DFT results

compound; space group; system; method; remark; net magnetization [μB per atom]; lab value
LiMnS2; R-3m, no. 166; (10-10) in-plane biaxial strain of -2.25%; PBE; not the ground state; 1.00; -
perovskite KNiF3; -; (001) in-plane biaxial strain of -1.5%; vdW-DF-cx; -; 0.00; -
VSnO4; Cmmm, no. 65; -; LAK; -; 0.17; -
PtNi2; I4/mmm, no. 139; -; PBE; -; 0.56; -
FePd; P-6m2, no. 187; -; rVV10; -; 1.59; Fe0.5Pd0.5 (alloy, Fm-3m): saturation moment per atom 1.586 μB
Li3Co2NiO6; C2/m; -0.8% biaxial strain in the (001) plane; PBEsol; -; 0.08; -
CoNiCu; P3m1, no. 156; (10-10) biaxial strain, ε_∥ = +1.5%, ε_⊥ = 0; LDA; -; 0.66; -
Ba2RuTaO6; P4/mmm, no. 123; -; LDA; -; 0.06; -
EuIr2Ga2; P4/nmm, no. 129; -; PBE+U; -; 0.00; -
LaNi3In6; Pmmn, no. 59; -; PBE; -; 0.00; -
VSnS4; P2/m, no. 10; -; r2SCAN; -; 0.17; -
CoPd; P-6m2, no. 187; -; AM05; -; 1.11; CoPd (Fm-3m): saturation moment per atom 1.16 μB (extrapolated to 0 K and infinite field, magnetic induction)
TiPS3; R-3, no. 148; lattice fixed to that of TiPSe3; PBE+D3(BJ); -; 0.14; -
Mn8TlO13; R-3, no. 148; -; r2SCAN; -; 1.41; -
K2OsCl4Br2; Imm2, no. 44; -; HSE06; -; 0.22; -
ordered W0.5Mo0.5Co3; P-6m2, no. 187; under +5.4% shear between [1-100] and [0001]; PBEsol; -; 0.19; -
ZnCo3C; Pm-3m; on the lattice of MgCo3C; SCAN; -; 0.93; -
VWO5; I4mm; on the lattice of HfWO5; WC; -; 0.14; -
Sr2Cr3O8; C2/m, no. 12; -; PBE+U; -; 0.46; -
Co4Pd3Ni; Amm2; -; WC; -; 1.09; -
double perovskite Ba2YbRuO6; -; -; PBEsol; "doubtful: the smearing may have much effect on the result; 4f moments left out"; 0.29; -
Mn2FeCo; P4/mmm, no. 123; +2% uniaxial strain parallel to [001]; SCAN; -; 1.80; -
Nb2MnRu5C2; P4/mbm, no. 127; -; PBE; -; 0.00; -
FeNiB; Fmmm, no. 69; -; optB88-vdW; -; 0.60; -